With r²SCAN, we obtain for the (010) surface of Mn5Fe5Si6 (Amm2) a surface energy of 2.07 J/m2.
With rev-vdW-DF2, we obtain for Nb₃O₂Br₂F₉ (P-1, no. 2) an exfoliation energy of 9.7 meV/Å² and an electron affinity of a free layer of 6.88 eV.
Calculations on MgSc₂WTe₆ (P1, no. 1) with r²SCAN+rVV10 yield a calculated band gap of 0.00 eV.
Calculations on CaMnTi₂O₆ (P4₂mc, no. 105) with r²SCAN+U yield a density of 4.41 g/cm³ and an energy above competing phases of 14 meV/atom.
Experimentally, SrTe (Fm-3m) has a smallest direct gap of 3.6 eV (optical spectroscopy). With HSE, we obtain for CsCl-type strontium monotelluride (Pm-3m, no. 221) a calculated least direct gap of 1.06 eV.
With spin-polarised G0W0 from r²SCAN (with r²SCAN+U's spin-orbit coupling added), we obtain for Ni₂Sn₃O₈ (R-3m, no. 166) (start: r²SCAN) a band gap by G0W0 from r2SCAN with spin-orbit coupling of 3.83 eV, a splitting of the conduction edge between the spins by G0W0 from r2SCAN with spin-orbit coupling of 0.00 eV and a margin from the conduction edge up to the lowest empty d level by G0W0 from r2SCAN with spin-orbit coupling of 0.69 eV.
With r²SCAN, we obtain for Tb₃ScFe₈Si₄C₄ (C2/c, no. 15) a volume of 13.5 Å³/atom.
Calculations on Ir2MnSn (Cmmm) with r²SCAN yield a net magnetic moment of 0.00 μB/atom.
With r²SCAN, we obtain for the (10-11) surface plane of Nb₆Mn₆ZnGaSi₄ (P3, no. 143) a surface energy of 2.17 J/m2.
With HSE06 with spin-orbit coupling, we obtain for antiperovskite Sr₃PbO a calculated band gap of 0.00 eV.
With r²SCAN+U+rVV10, we obtain for ZnMn₂WO₆ (R3, no. 146) a formation energy of -2.04 eV/atom.
With r²SCAN, we obtain for Ti2TaVN6 (Pmn21) a density of 7.46 g/cm³, an energy above competing phases of 272 meV/atom, a cohesive energy of 6.21 eV/atom and a states at Fermi level of 0.09 per eV per atom.
Calculations on Cs₁₀Pt₃Ge₄ (I-42m, no. 121) with r²SCAN yield a volume of 41.6 Å³/atom.
Calculations on Hf₂VN₄ (Cmcm, no. 63) with r²SCAN yield a largest atomic moment of 0.52 μB, a magnetisation of 0.01 T, a size of the spin polarisation at Fermi level of 46 % and a lead of parallel spins over the best other order of -87 meV per magnetic atom.
Calculations on MgCN₂ (magnesium carbodiimide) (Pnma, no. 62) with r²SCAN+rVV10 yield a bulk modulus of 93 GPa.
With r²SCAN, we obtain for FeNiSbAs (Pmn2₁, no. 31) a shear modulus of 59 GPa and a Young's modulus of 150 GPa.
With r²SCAN+DMFT at 600 K with a fixed double counting, paramagnetic, we obtain for Ta₁₄NbRh (Cmmm, no. 65) a paramagnet's gap by DMFT of 0.0 eV, a mass enhancement by DMFT of 1.01, an electronic heat capacity coefficient γ by DMFT, per formula unit of 36.5 mJ/(mol K²), a largest instantaneous local moment along one axis by DMFT of 1.69 μB and a paramagnet's largest lasting local moment along one axis by DMFT of 0.10 μB.
With r²SCAN+rVV10, we obtain for the (001) surface of CrNCl (Pmmn) a surface energy of 0.13 J/m2.
Calculations on SrTiInSi₂ (P4/mbm, no. 127) with r²SCAN yield a density of 4.95 g/cm³, an energy above competing phases of 271 meV/atom, a cohesive energy of 4.00 eV/atom and a states at Fermi level of 0.46 per eV per atom.
With r²SCAN, we obtain for NiAlS2 (I212121) a largest atomic moment of 0.91 μB, a magnetisation of 0.16 T and a lead of parallel spins over the best other order of 5 meV per magnetic atom.
Calculations on Fe₃Rh₄In (P4/mmm, no. 123) with r²SCAN yield a density of 10.14 g/cm³, an energy above competing phases of 4 meV/atom, a cohesive energy of 5.07 eV/atom and a states at Fermi level of 0.49 per eV per atom.
Calculations on Ag₂OF (P-3m1, no. 164) with r²SCAN (remark: the magnetic order is undecided) yield a net magnetic moment of 0.06 μB/atom.
With r²SCAN, we obtain for YCoC (Cmcm, no. 63) a volume of 15.7 Å³/atom.
Calculations on Be₃WMo₂N₆ (P3m1, no. 156) with r²SCAN yield a volume of 8.8 Å³/atom.